HfSiC₂ (#156) / DFT (PBE) / lattice parameter along the a axis: 3.314 Å / lattice parameter c: 16.70 Å / D_calc: 7.228 g/cm3 / mean distance to the closest neighbouring atom: 1.997 Å / smallest first-neighbour distance of silicon: 1.887 Å / longest Si–X distance (X = first-shell neighbor): 2.007 Å
Ni₂Cu₃Al₃ (#187) / EAM (force field) / volume: 14.4 Å^3/atom
Co₃Cu (#47) / EAM (force field) (remark: without LO-TO splitting) / ω_max(Γ): 309 cm⁻¹
AuBi₂ (#225) / SevenNet-0 (machine-learned potential) / bulk elastic modulus: 66 GPa
Sb2SeTe2, sheet, +3% uniaxial strain along a shortest lattice vector / DFT (PBEsol) / electron affinity: 4.51 eV
stannic oxide (#137), at 2 GPa / rigid-ion Morse (force field) / minimum optical phonon frequency ω_min at the Γ point (imaginary modes negative): 40.00 cm⁻¹
cubic aluminium arsenide, -1% biaxial strain in the (111) plane / GFN1-xTB (tight binding) / E_strain: 1.778 meV per atom / average in-plane stress (tensile positive): -1.335 GPa
LaMg (#221), on the lattice of LaZn / DFT (r2SCAN) / calculated bandgap energy: 0.00 eV
Li₄AgBr₅ (#139) / PET-MAD-S 1.6 (machine-learned potential) / minimum optical phonon frequency ω_min at the Γ point (imaginary modes negative): 35.98 cm⁻¹
BaMgTe₂O₇ (#40), +1.5% uniaxial strain along [100] / DFT (r2SCAN) / calculated bandgap energy: 2.66 eV
PbHfCSn (#156) / DFT (PBE) / calculated bandgap energy: 0.00 eV
GaAl₂SbAs₂ (#119), at 4 GPa / DFT (PBE) / harmonic mean of the directional hole effective masses: 0.172 m_e
InAl₃Sb₂As₂ (#38) / DFT (PBEsol) / volume: 27.2 Å^3/atom
Sr₂VNbO₆ (#123) / DFT (PBE) / magnetization M: 0.19 μ_B/atom
WAg (Cmmm), at 2.5 GPa / DFT (PBEsol) / volume: 15.9 Å^3/atom
hafnium titanate (#115), at 9 GPa / DFT (r2SCAN) (remark: doubtful) / electron effective mass m*: 1.13 m_e
In2GeSiO7 (C2/m), C2/m order with 0% unlike pairs / DFT (r2SCAN) / energy difference ΔE with respect to the Cm ordered configuration: 2.290 meV per atom
iron orthoniobate (#65), spins alternating (110) planes / DFT (PBEsol) / volume: 11.0 Å^3/atom; vs measured: FeNbO4 (P2/c): volume = 10.82 Å³/atom (diffraction)
Mg₃Zn₃SSe₅ (#8), +0.75% biaxial strain in the (001) plane / DFT (r2SCAN) / longest Zn–X distance (X = first-shell neighbor): 2.519 Å / ε⊥ (normal to the (001) plane): -0.531 %
FeCoPtNi (Pmmm), at 4.5 GPa / DFT (PBE) / magnetization M: 1.37 μ_B/atom; vs measured: Fe0.25Co0.25Ni0.25Pt0.25 (alloy, Fm-3m) at ambient pressure: saturation moment per atom = 1.456 μB (50 K, isothermal magnetization curve)
YNbSe₂Te₂ (#187) / SCAN (remark: doubtful) / mean density of states in a window of roughly ±0.2 eV centred on EF: 0.880 states/eV per atom
YSc₄GaN₆ (#5) / DFT (PBE) / bulk elastic modulus: 185 GPa
HfWSe₄, sheet / DFT (PBEsol) (remark: doubtful) / workfunction: 4.87 eV
Ta₂Nb₂VMoN₆ (#174), +2% uniaxial strain along [0001] / DFT (PBEsol) / volume: 10.9 Å^3/atom